DFT results

1. Sr3NiV12O32 (Cm): r2SCAN+U V/N 13.5 Å^3/atom
2. HoCoNi (Imma): r2SCAN V/N 14.9 Å^3/atom
3. La5AsS4 (I4/mmm): r2SCAN+rVV10 V/N 26.1 Å^3/atom
4. Mg2ReIr4B2As (P4/mbm): r2SCAN V/N 13.2 Å^3/atom
5. Hf2Bi (C2/m): r2SCAN+rVV10 V/N 23.1 Å^3/atom
6. Sc6GeS5 (C2/m): r2SCAN V/N 18.3 Å^3/atom
7. Hf7Sn(CN2)16 (C2): r2SCANh V/N 16.0 Å^3/atom
8. Mn5Si3-type Zr5Si3: PBEsol V/N 18.8 Å^3/atom [measured: volume 18.71 Å³/atom (diffraction)]
9. Pd6CuSb (Fm-3m): r2SCAN V/N 15.2 Å^3/atom
10. MnCo5Ge2 (I4/mmm): r2SCAN V/N 11.7 Å^3/atom
11. La3CoGe3 (C2/m): PBEsol V/N 23.0 Å^3/atom
12. ZrRhSi2 (Pnma): r2SCAN V/N 15.2 Å^3/atom
13. Cs2Li2P2Se6 (P21/c): r2SCAN V/N 30.2 Å^3/atom
14. Y2Mn2Co15 (R-3m): r2SCAN V/N 12.9 Å^3/atom
15. Ta2WRe (Fm-3m): r2SCAN V/N 16.5 Å^3/atom
16. PdAs2O6 (P-31m): HSE06 V/N 10.5 Å^3/atom